{"compound": "BaCo2B2", "space_group": "I4/mmm", "method": "GGA-PBEsol", "ΔEf [eV per atom]": -0.29}
{"compound": "CoNiW₂P₄ (cobalt nickel tungsten phosphide)", "space_group": "P3̄m1", "method": "r²SCAN", "ΔEf [eV per atom]": -0.51}
{"compound": "InGa₃Al₄Sb₄As₄", "space_group": "P1", "method": "DFT-LDA", "remark": "doubtful: it includes the strain energy of another functional's geometry", "ΔEf [eV per atom]": -0.23}
{"compound": "tetragonal YTaO₄", "space_group": "I4₁/a", "observed": "YTaO4 (M' monoclinic, P2/c): formation enthalpy = -3.571 eV/atom (powder, 298 K, oxide melt solution calorimetry with literature oxide enthalpies)", "method": "HSE", "ΔEf [eV per atom]": -3.42}
{"compound": "Cd₂Hg₂SSe₃", "space_group": "Amm2", "method": "LAK", "remark": "doubtful: it includes the strain energy of another functional's geometry", "ΔEf [eV per atom]": -0.44}
{"compound": "Zr-V-Ir-Ga compound Zr₂V₃IrGa₂", "space_group": "Imm2", "method": "HSE", "remark": "doubtful: it includes the strain energy of another functional's geometry", "ΔEf [eV per atom]": -0.35}
{"compound": "WReS4", "space_group": "Pmmn", "system": "sheet, 1 layer", "method": "r²SCAN+rVV10", "ΔEf [eV per atom]": -0.63}
{"compound": "Cs3RbPd2H4", "space_group": "Amm2", "method": "DFT-LDA", "ΔEf [eV per atom]": -0.31}
{"compound": "Fe2Ga8AlIn", "space_group": "I4/m", "method": "GGA-PBEsol", "ΔEf [eV per atom]": -0.09}
{"compound": "Sr₄MoWO₈ (strontium molybdenum tungsten oxide)", "space_group": "Cmmm", "method": "r²SCAN", "ΔEf [eV per atom]": -2.77}
{"compound": "Ni2AuCu", "space_group": "I-4m2", "method": "r²SCAN", "remark": "doubtful", "ΔEf [eV per atom]": 0.08}
{"compound": "Ta-Sn-Au compound Ta₁₂Sn₃Au", "space_group": "Fm3̄", "method": "r²SCAN", "ΔEf [eV per atom]": -0.05}
{"compound": "Nb₄Mo₂SiGe₃", "space_group": "Amm2", "method": "vdW-DF2", "ΔEf [eV per atom]": -0.11}
{"compound": "GaAlTe₃ (gallium aluminum telluride)", "space_group": "Cc", "method": "r²SCAN", "ΔEf [eV per atom]": -0.47}
{"compound": "Y6BiSe5", "space_group": "C2/m", "method": "PET-OMat-S (machine-learned potential)", "ΔEf [eV per atom]": -1.60}
{"compound": "Tl₄ZrTe₄ (thallium zirconium telluride)", "space_group": "C2/m", "method": "GGA-PBEsol", "ΔEf [eV per atom]": -0.44}
{"compound": "SnGeTe₃", "space_group": "P3̄1m", "system": "two-dimensional structure, 1-layer", "method": "HSE", "remark": "doubtful: it includes the strain energy of another functional's geometry", "ΔEf [eV per atom]": -0.14}
{"compound": "ZrCoSi", "space_group": "Pnma", "method": "vdW-DF-cx", "remark": "doubtful: it includes the strain energy of another functional's geometry", "ΔEf [eV per atom]": -0.92}
{"compound": "RhZnSb (rhodium zinc antimonide)", "space_group": "F4̄3m", "method": "r²SCAN", "ΔEf [eV per atom]": -0.36}
{"compound": "In2GeTe", "space_group": "I-42d", "method": "HSE", "ΔEf [eV per atom]": -0.22}
{"compound": "YbB12", "space_group": "Fm-3m", "method": "r²SCAN", "ΔEf [eV per atom]": -0.23}
{"compound": "Cu₃AlTe₄ (copper aluminum telluride)", "space_group": "I4̄2m", "method": "PET-OMat-S (machine-learned potential)", "ΔEf [eV per atom]": -0.20}
{"compound": "Na2TlPS4", "space_group": "I-42m", "method": "GGA-PBEsol", "ΔEf [eV per atom]": -0.72}
{"compound": "LiSnS₂ (lithium tin sulfide)", "space_group": "R3̄m", "method": "r²SCAN+SOC", "remark": "doubtful: it includes the strain energy of another functional's geometry", "ΔEf [eV per atom]": -0.83}